{"compound": "Ag5YbRa2S6", "space_group": "No. 12", "method": "r2SCAN meta-GGA", "sizes of spin moments (with spin-orbit coupling, Yb) [μB]": 0.51, "net spin moment (with spin-orbit coupling) [μB per formula unit]": 0.67}
{"compound": "K2Mg2Si2O7", "space_group": "P-31m", "method": "r2SCAN meta-GGA", "electrons per atom (filled shells, K 3p)": 5.9, "band centre from the valence band top (filled shells, K 3p) [eV]": -11.86, "electrons per atom (filled shells, Si 3p)": 0.9, "band centre from the valence band top (filled shells, Si 3p) [eV]": -3.71, "electrons per atom (filled shells, O 2p)": 5.3, "band centre from the valence band top (filled shells, O 2p) [eV]": -2.03}
{"compound": "ZnMn2O4 (zinc manganese oxide)", "space_group": "No. 8", "method": "r2SCAN+U", "volume [Å³/atom]": 10.8, "experiment": "ZnMn2O4 (I41/amd): volume 10.80 Å³/atom (diffraction)"}
{"compound": "Pt3Pd2Sr", "space_group": "No. 191", "method": "r2SCAN meta-GGA", "nearest neighbours (Pd–Pt) [Å]": 2.69, "nearest neighbours (Sr–Pd) [Å]": 3.12}
{"compound": "Pd2HoSi", "space_group": "No. 62", "method": "r2SCAN meta-GGA", "mean Bader basin volume (Ho) [Å³]": 15.4, "mean Bader basin volume (Pd) [Å³]": 19.6, "mean Bader basin volume (Si) [Å³]": 14.4}
{"compound": "ScNiPtZn", "space_group": "I-4m2", "method": "r2SCAN meta-GGA", "interband ε2 (3 eV)": 13, "interband ε2 (5 eV)": 11}
{"compound": "GaMg2Sr2", "space_group": "No. 15", "method": "r2SCAN meta-GGA", "field gradient Vzz (Sr) [×10²¹ V/m²]": -1.73, "field gradient's asymmetry (Sr)": 0.34, "quadrupole coupling size (Sr) [MHz]": 12.8, "highest NQR line (Sr) [MHz]": 2.11, "field gradient Vzz (Mg) [×10²¹ V/m²]": 0.99, "field gradient's asymmetry (Mg)": 0.66}
{"compound": "Pd3Ag5", "space_group": "Cmmm", "method": "r2SCAN meta-GGA", "shear modulus [GPa]": 37.7, "Young's modulus [GPa]": 103, "Poisson ratio": 0.37, "density [g/cm³]": 10.9, "hydrostatic bulk modulus [GPa]": 130, "universal anisotropy index": 1.9}